{"compound": "vacancy-ordered double perovskite rubidium hexachlorotitanate(111) surface", "system": "11.8 Å film", "method": "SCAN", "remark": "doubtful: it includes the strain energy of another functional's geometry", "surface energy σ [J m⁻²]": 0.1}
{"compound": "rhodium (Rh)", "space_group": "Fm-3m", "system": "neutral vacancy, 27-atom cell, from the pure elements", "method": "PBEsol", "formation energy E_f [eV]": 2.4, "experiment": "Rh (Fm-3m): vacancy formation energy 1.9 eV (from non-linear high-temperature specific heat, modulation calorimetry)"}
{"compound": "rock-salt NaBr", "space_group": "Fm-3m", "system": "Se substituting for Br, 1 in 16", "method": "MACE-MPA-0 (machine-learned potential)", "ΔE_sub [eV]": 2.4}
{"compound": "TiPtNiAl3", "space_group": "Amm2", "method": "SevenNet-l3i5 (machine-learned potential)", "remark": "doubtful: it relaxed to a cell whose proportions differ from the given one's by over 8%", "isotropic shear modulus μ (Hill approximation) [GPa]": 44.03, "VRH Young's modulus [GPa]": 119.9, "Hill-averaged Poisson ratio": 0.362, "polycrystalline longitudinal sound velocity [km s⁻¹]": 5.223, "transverse wave speed c_T in a polycrystalline solid [km s⁻¹]": 2.431, "elastic Debye temperature θ_D [K]": 336.4}
{"compound": "wurtzite gallium nitride", "system": "Mg-on-Ga substitution, 1 in 18", "method": "PBEsol", "lattice constant a [Å]": 3.188, "lattice constant c [Å]": 5.197, "average distance from the dopant site to its 4 nearest neighbors [Å]": 2.042, "relative change in volume per atom [%]": 0.620}
{"compound": "Sb4SeTe5", "space_group": "C2/m", "system": "freestanding sheet, 1 layer", "method": "PBE+D3(BJ)", "conduction band minimum below the vacuum level [eV]": 4.2}
{"compound": "SnSi5Ge6", "space_group": "Pm", "system": "Ga-on-Si substitution (site 4 of 5), 1 in 10", "method": "PBEsol", "remark": "doubtful: it includes the strain energy of another functional's geometry", "ΔE_sub [eV]": 0.1}
{"compound": "Cs2TiGe3O9", "space_group": "P6_3/m", "method": "PBE", "lattice constant a [Å]": 7.318, "lattice constant c [Å]": 10.55, "experiment": "a = 7.191, c = 10.36 Å (diffraction)"}
{"compound": "BiSbSe2Te", "space_group": "R3m", "system": "sheet, 1 layer", "method": "HSE06@PBE", "computed lowest direct band-gap energy E_dir [eV]": 1.806, "experiment": "bulk BiSbSe2Te (tetradymite solid solution, R-3m): band gap 0.3 eV (77 K, scanning tunneling spectroscopy)"}
{"compound": "In5AlAs6", "space_group": "Pmm2", "method": "PET-OMat-S (machine-learned potential)", "transverse wave speed c_T in a polycrystalline solid [km s⁻¹]": 2.321, "elastic Debye temperature θ_D [K]": 251.7}
{"compound": "ScInN2", "space_group": "P4/mmm", "method": "rev-vdW-DF2", "computed lowest direct band-gap energy E_dir [eV]": 0.771}
{"compound": "WMoSe4", "space_group": "Pmmn", "system": "Bi substituting for Se (next to 2 Mo and 1 W), 6.25% Bi", "method": "r²SCAN+D3(BJ)", "lattice constant a [Å]": 3.307, "unit-cell edge length b [Å]": 13.29, "lattice constant c [Å]": 5.727, "average distance from the dopant site to its 3 nearest neighbors [Å]": 2.858, "relative change in volume per atom [%]": 2.276}